DFT results

Within DFT-PBE, Ca3In (Fm-3m) is found to have a volumetric mass density of 2.97 g/cm³, an energy relative to the most stable decomposition products of 88 meV atom⁻¹, a crystal binding energy relative to isolated atoms of 2.24 eV/atom and a density of states at the Fermi energy of 0.84 per eV per atom.

Within r²SCAN+rVV10, Rb2NbCl6 (I4/mmm) is found to have a volumetric mass density of 3.20 g/cm³, an energy relative to the most stable decomposition products of -52 meV atom⁻¹ and a crystal binding energy relative to isolated atoms of 3.82 eV/atom.

Within DFT-r2SCAN, Sr2NbMoO6 (P21/c) is found to have an atomic volume of 13.0 A^3/atom.

Ta4WC3 (P63/mmc) was studied in DFT-r2SCAN, where its calculated band gap equals 0.00 eV.

ZnTa2O6 (P21/c) was studied in DFT-r2SCAN, where its E_f equals -2.77 eV/atom.

Within DFT-r2SCAN, Li4Sr3Ge2N6 (C2/m) is found to have an atomic volume of 12.9 A^3/atom. In the lab, it shows a volume of 12.94 Å³/atom (diffraction).

Within DFT-r2SCAN, EuSb2O4Br (P4/mmm) is found to have a volumetric mass density of 6.72 g/cm³, an energy relative to the most stable decomposition products of 33 meV atom⁻¹, a crystal binding energy relative to isolated atoms of 4.41 eV/atom and a density of states at the Fermi energy of 0.18 per eV per atom.

Within DFT-r2SCAN, Zr3Pt4Ge4 (Immm) is found to have an atomic volume of 17.2 A^3/atom.

YbGa2 (P63/mmc) was studied in DFT-r2SCAN, where its atomic volume equals 20.1 A^3/atom. As measured, YbGa2 (P63/mmc) has a volume of 20.60 Å³/atom (293 K, diffraction).

Within DFT-r2SCAN, MnCrN2 (I-42d) is found to have a volumetric mass density of 5.08 g/cm³, an energy relative to the most stable decomposition products of 119 meV atom⁻¹, a crystal binding energy relative to isolated atoms of 4.68 eV/atom and a density of states at the Fermi energy of 0.16 per eV per atom.

RbGe2Br3Cl2 (Ama2) was studied in r²SCAN+rVV10, where its volumetric mass density equals 3.64 g/cm³ and its crystal binding energy relative to isolated atoms equals 3.07 eV/atom.

LiCrVF6 (P-31c) was studied in r²SCAN+rVV10, where its volumetric mass density equals 3.96 g/cm³, its energy relative to the most stable decomposition products equals 13 meV atom⁻¹ and its crystal binding energy relative to isolated atoms equals 4.88 eV/atom.

Within DFT-HSE06, KNaCdTe2 (P3m1) is found to have a calculated direct gap Eg^dir of 1.41 eV.

Within r²SCAN+rVV10, delta-TaON is found to have a magnetic moment of 0.00 Bohr magnetons per atom.

β-Sb2O3 (nonmagnetic calculation) was studied in r²SCAN+rVV10, where its K0 equals 33 GPa. Experimentally, Sb2O3 (Pccn) has a bulk modulus of 27 GPa (powder, high-pressure X-ray diffraction).

AgBS2 (I-42d) was studied in DFT-PBE, where its calculated direct gap Eg^dir equals 2.24 eV.

KAg2SbS4 (I-42m) was studied in DFT-r2SCAN, where its volumetric mass density equals 4.13 g/cm³, its energy relative to the most stable decomposition products equals -1 meV atom⁻¹ and its crystal binding energy relative to isolated atoms equals 3.11 eV/atom.

Within DFT-r2SCAN, Pa2CuGa6 (Fm-3m) is found to have an elastic shear modulus of 42 GPa and a Young's modulus (Y) of 110 GPa.

Mn3SbO8 (P-421m) was studied in r²SCAN+U, where its E_f equals -1.82 eV/atom.

Within DFT-r2SCAN, Cr3GaC (Pm-3m) is found to have a volumetric mass density of 6.40 g/cm³, an energy relative to the most stable decomposition products of 81 meV atom⁻¹, a crystal binding energy relative to isolated atoms of 4.19 eV/atom and a density of states at the Fermi energy of 0.41 per eV per atom.

Within DFT-r2SCAN, Th3NiPd2 (Cmcm) is found to have a volumetric mass density of 11.34 g/cm³, an energy relative to the most stable decomposition products of 14 meV atom⁻¹, a crystal binding energy relative to isolated atoms of 5.74 eV/atom and a density of states at the Fermi energy of 0.80 per eV per atom.

K2PdC4 (P-3m1) was studied in DFT-r2SCAN, where its E_f equals 0.18 eV/atom.

Ca5SnBr6 (C2/m) (gap: HSE06, wavelength: 589, thickness: 500) was studied in an independent-particle absorption spectrum (r²SCAN+rVV10, shifted to HSE06's gap), where its calculated absorption onset relative to the band gap equals 0.04 eV, its spread in the absorption edge across light polarizations equals 0.25 eV, its α at λ = 589 nm equals 4.46 per μm, its theoretical maximum solar cell efficiency for a film 500 nm thick equals 24.4 %, its real refractive index (589 nm) equals 2.62 and its birefringence at 589 nm equals 0.081.

FeIrGe (F-43m) was studied in DFT-r2SCAN, where its magnetic moment equals 1.00 Bohr magnetons per atom.

Ag3Al(1 1 1) surface (Pm-3m) was studied in DFT-r2SCAN, where its specific surface energy equals 0.94 J/m².

Within DFT-r2SCAN, YCo4 (I4/mmm) is found to have a magnetic moment of 1.32 Bohr magnetons per atom.

Within DFT-r2SCAN, KMgBr3 (Pnma) is found to have an E_f of -1.81 eV/atom.

Within optB86b-vdW, IrSeI (Pnma) (nonmagnetic calculation) is found to have an E_f of -0.10 eV/atom.

CoS2 (P-3m1) was studied in r²SCAN+rVV10, where its E_f equals -0.37 eV/atom. In the lab, CoS2 (Pa-3) shows a formation enthalpy of -153.1 kJ/mol (298 K).

Within DFT-r2SCAN, Os3Te8 (R-3) is found to have a K0 of 76 GPa.

Within DFT-HSE06, Na2CdO2 (Pbcn) is found to have a calculated direct gap Eg^dir of 2.39 eV.

Fe2SiP (Pmn21) (nonmagnetic calculation) was studied in DFT-r2SCAN, where its K0 equals 230 GPa.